Calculated properties

| crystal | symmetry | case | experiment | theory | cell volume per atom [Å³ per atom] |
|---|---|---|---|---|---|
| rhombohedral barium lanthanum niobium oxide (Ba$_2$LaNbO$_6$) | #148 | -0.8% biaxial strain parallel to (0001) | unstrained Ba2LaNbO6 (C2/m): volume 16.10 Å³/atom (diffraction) | r2SCAN meta-GGA | 16.1 |
| Pt5GaP | P4/mmm | -1.5% uniaxial strain along [110] | - | rMS-RPBEl | 14.8 |